Calculated properties

PBE+D3(BJ) predicts that SnPbO2 (space group P4mm) has a cell volume per atom of 18.7 Å3/atom.
DFT-PBE gives HfTi2SrO6 (space group R32) (at 3 GPa) a cell volume per atom of 11.7 Å3/atom.
When Pt3Mn (Pm-3m) is measured, the volume is 14.80 Å³/atom (diffraction). DFT (LDA) predicts that L12 Pt3Mn (space group Pm-3m) has a cell volume per atom of 14.1 Å3/atom.
PET-OMat-S (machine-learned potential) predicts that AlTi6SiC4 (space group P-6m2) has a cell volume per atom of 12.4 Å3/atom.
DFT-PBEsol predicts that CsNaGeCl6 (space group F-43m) (ε_biax = -0.8% in the (110) plane) has a cell volume per atom of 29.0 Å3/atom.
MACE-MPA-0 (machine-learned potential) predicts that PbNbSr2O6 (space group P4/mmm) has a cell volume per atom of 15.4 Å3/atom.
PET-OMat-S (machine-learned potential) predicts that FeCrBP (space group Pmn21) has a cell volume per atom of 9.8 Å3/atom.
DFT-PBEsol gives ordered Hg0.5Zn0.5Te (space group P-4m2) a cell volume per atom of 31.0 Å3/atom.